fluorite-type BaF2
functional: optB86b-vdW
bulk modulus B: 59 GPa
measured: bulk modulus = 55.52 GPa (fluorite, single crystal, 295 K, adiabatic, from single-crystal constants, ultrasonic pulse)

PdCrO2 [R-3m]
functional: AM05
bulk modulus B: 177 GPa

Fe2P [P-62m]
functional: optB86b-vdW
bulk modulus B: 223 GPa
measured: bulk modulus = 165 GPa (powder)

V2AlC MAX phase [P63/mmc, #194]
functional: r2SCANh
bulk modulus B: 195 GPa
measured: bulk modulus = 152 GPa (sound velocities)

Ba-I
functional: r2SCAN+D3
bulk modulus B: 9 GPa
measured: bulk modulus = 10.3 GPa (bcc, 298 K, annealed)

ferroselite (FeSe2)
functional: PBE0
bulk modulus B: 108 GPa
measured: bulk modulus = 114.1 GPa (marcasite-type orthorhombic, single crystal, 300 K, single-crystal X-ray microdiffraction in diamond anvil cell)

γ-Ge3N4 [Fd-3m, #227]
functional: HSE06+D3
bulk modulus B: 273 GPa
measured: bulk modulus = 295 GPa (powder, high-pressure equation of state)

Nb2AlC MAX phase [P63/mmc]
functional: MS2
bulk modulus B: 185 GPa
measured: bulk modulus = 209 GPa (diamond-anvil cell X-ray diffraction)

Pt, r²SCAN-relaxed geometry
functional: RPA
bulk modulus B: 280 GPa
measured: bulk modulus = 278 GPa (compressibility)

rock-salt ZrC
functional: optB88-vdW
bulk modulus B: 225 GPa
measured: bulk modulus = 220 GPa (single crystal, 298 K)

NdScO3 [Pnma]
functional: r2SCANh
bulk modulus B: 178 GPa

BaMn2P2 [I4/mmm, #139]
functional: BEEF-vdW
bulk modulus B: 50 GPa

filled skutterudite CeFe4P12 [Im-3, #204]
functional: BEEF-vdW
bulk modulus B: 153 GPa
measured: bulk modulus = 162 GPa (filled skutterudite, high-pressure X-ray diffraction)

AlSb [F-43m]
functional: r2SCAN0
bulk modulus B: 60 GPa
measured: bulk modulus = 58 GPa (zincblende)

C14 TiCr2 [P63/mmc, #194]
functional: BEEF-vdW
bulk modulus B: 196 GPa
measured: bulk modulus = 159 GPa (C14)

Ag [Fm-3m]
functional: DFT-PBEsol
bulk modulus B: 119 GPa
measured: bulk modulus = 105 GPa

TbB4 [P4/mbm, #127]
functional: r2SCAN+rVV10
bulk modulus B: 189 GPa
measured: bulk modulus = 176.1 GPa (powder, 295 K, diamond-cell XRD to 10 GPa)

tetragonal Mo2N
functional: vdW-DF2
bulk modulus B: 254 GPa
measured: Mo2N (phase not stated): bulk modulus = 301 GPa

cubic SrCl2
functional: SCAN
bulk modulus B: 42 GPa
measured: bulk modulus = 36 GPa (fluorite, 298 K, isothermal, from single-crystal constants, Brillouin scattering elastic constants)

hexagonal La2O3 [P-3m1, #164], r²SCAN-relaxed geometry
functional: RPA
remark: Reuss's bound; only a stand-in for this quantity
bulk modulus B: 118 GPa
measured: bulk modulus = 113 GPa (powder, high-pressure equation of state)

L12 Cu3Au
functional: rev-vdW-DF2
bulk modulus B: 149 GPa
measured: bulk modulus = 152 GPa

O'3-NaNiO2 [C2/m, #12]
functional: B3LYP
bulk modulus B: 120 GPa
measured: bulk modulus = 119.6 GPa (monoclinic Jahn-Teller distorted layered, 290 K, high-pressure neutron powder diffraction)

TmPO4 [I41/amd, #141]
functional: DFT-PBEsol
bulk modulus B: 159 GPa
measured: bulk modulus = 144 GPa (zircon, 300 K, high-pressure XRD)

hcp Tm [P63/mmc, #194]
functional: vdW-DF-cx
bulk modulus B: 49 GPa
measured: bulk modulus = 44.5 GPa (hexagonal)